Computed values

Compound, Space group, System, measured, Method, Remark, Result
wolframite-type MgWO4, No. 13, -, -, B3LYP, -, ε∞ 3.90
hexagonal ReB2, -, -, "a = 2.9, c = 7.478 Å (hexagonal, powder)", revPBE+D3, -, a 2.877 Å; c 7.448 Å
hexagonal Laves phase GdRu2, -, -, "formation enthalpy = -65.1 kJ/mol (powder, direct synthesis calorimetry)", DFT-LDA, -, E_form -0.24 eV per atom
cubic CaTiO3, Pm-3m, -, CaTiO3 (Pnma): formation enthalpy = -1660.6 kJ/mol (298 K), r2SCAN meta-GGA, -, E_form -3.40 eV per atom
C16 Zr2Ni, -, -, -, revTPSS, -, magnetic moment 0.00 μ_B/atom
2H-MoSe2, No. 194, -, -, MS2, -, average volume per atom 21.6 Å3/atom
Hg7InS6Cl5, No. 2, -, -, r2SCANh, -, computed min. direct gap 2.51 eV
Ba2GdNbO6, I4/m, -, -, PBE+D3, "of the electrons alone, at long wavelengths", RI 2.23; birefringence magnitude 0.0251
Sr2Co2O5, Ima2, -, "ordered moment = 3.12 μB (for Co, give or take 0.13, the larger of two, on the octahedral site, at 10 K, by neutron diffraction, on a powder)", RPBE, -, spin contribution to the Co magnetic moment 2.46 μB; spin contribution to the O magnetic moment 0.33 μB
Bi2ZnB2O7, No. 32, -, -, DFT-LDA, -, ε∞ 4.72
zinc-blende GaAs, -, r²SCAN-relaxed geometry, electronic permittivity = 10.92, r2SCAN with independent particles and r2SCAN's gap, -, ε∞ 11.7
ScMn2 Laves phase, -, -, -, r2SCAN+D4, -, average volume per atom 16.5 Å3/atom
TaMn2 Laves phase, -, -, -, r2SCAN meta-GGA, in its own antiferromagnetic order, magnetic moment 0.00 μ_B/atom
α-As, -, -, "C33 = 58.7 GPa (single crystal, ultrasonic pulse echo), C44 = 22.57 GPa (295 K, quoted from Pace et al.), C66 = 50 GPa (single crystal, ultrasonic pulse echo)", LAK, it relaxed far from the starting structure, elastic tensor component C33 11.6 GPa; elastic tensor component C44 1.5 GPa; elastic tensor component C66 41.9 GPa
K4Nb2S11, Pca21, -, "a = 13.107, b = 7.471, c = 17.966 Å (293 K, diffraction, on the paper's own axes)", DFT (PBEsol), -, a 13.144 Å; lattice parameter b 7.424 Å; c 17.784 Å
wakefieldite (YVO4), -, -, "band gap = 3.8 eV (zircon, single crystal, optical absorption and reflectance)", B3LYP, -, computed band gap 4.79 eV